When Sb2O2Se in Immm is calculated with PBEsol+D3(BJ), the density of states within about 0.2 eV of the Fermi level is 0.092 states/eV per atom. We ran SCAN on HfZrNi4Si4 in Cmmm and found that its density of states within about 0.2 eV of the Fermi level is 0.560 states/eV per atom. When scandium palladium germanide (ScPd6Ge2) in P-62m is calculated with r2SCAN+rVV10, the density of states within about 0.2 eV of the Fermi level is 0.275 states/eV per atom. We ran BEEF-vdW on PtCu3Al6 intermetallic in P3m1 ((0001)-plane biaxial strain: +2.4%) and found that its density of states within about 0.2 eV of the Fermi level is 0.292 states/eV per atom, its energy relative to the unstrained cell is 11.88 meV/atom and its mean in-plane stress, positive in tension is 4.789 GPa. We ran DFT-r2SCAN on YV2Ru3 in P4/mmm and found that its density of states within about 0.2 eV of the Fermi level is 0.790 states/eV per atom. We ran DFT-HSE06 on rocksalt indium monophosphide and found that its density of states within about 0.2 eV of the Fermi level is 0.444 states/eV per atom, its mean Fermi velocity is 7.715 10⁵ m/s, its shear modulus (Hill average) is 45.29 GPa, its Young's modulus (Hill average) is 115.8 GPa, its elastic constant C11 is 164.9 GPa and its elastic constant C12 is 47.89 GPa. As measured, InP (F-43m) has a shear modulus of 34.3 GPa (isotropic average of measured elastic constants) and a Young's modulus of 89 GPa. We ran HISS on Ru2LuBP in Cmcm and found that its density of states within about 0.2 eV of the Fermi level is 0.308 states/eV per atom. When tungsten aluminum carbide (W2AlC) in P63/mmc is calculated with DFT-PBEsol, the density of states within about 0.2 eV of the Fermi level is 0.615 states/eV per atom, the shear modulus (Hill average) is 107.3 GPa, the Young's modulus (Hill average) is 277.2 GPa, the elastic constant C11 is 328.4 GPa, the elastic constant C12 is 108.5 GPa and the elastic constant C13 is 200.0 GPa.